{"compound": "triclinic Rb2H4ZnCdO2I6", "space_group": "#1", "method": "HSE06@PBE", "computed energy gap [eV]": 3.7}
{"compound": "trigonal MgCdSSe", "space_group": "#156", "method": "WC", "computed energy gap [eV]": 1.6}
{"compound": "AlBN2", "space_group": "Amm2", "method": "DFT-LDA", "remark": "doubtful: it relaxed to a cell whose proportions differ from the given one's by over 8%", "computed energy gap [eV]": 2.4}
{"compound": "orthorhombic Fe3NiB4", "space_group": "#44", "method": "DFT (PBEsol)", "computed energy gap [eV]": 0.0}
{"compound": "orthorhombic Mg4ZnO5(010) surface", "space_group": "#71", "system": "film 4.2 angstroms in thickness", "method": "r2SCAN meta-GGA", "computed energy gap [eV]": 3.2}
{"compound": "bcc tin", "method": "MS2", "computed energy gap [eV]": 0.0, "experimental value": "Sn (Fd-3m): band gap 0 eV (at an unstated temperature)"}
{"compound": "Ga4AlPAs4", "space_group": "Cm", "system": "(010) surface, 7.9 Å film", "method": "HSE06@PBE", "computed energy gap [eV]": 1.7}
{"compound": "GeSi2", "space_group": "Imm2", "system": "(100) surface, 7.8 Å film, hydrogen-capped", "method": "HSE06@PBE", "computed energy gap [eV]": 1.9}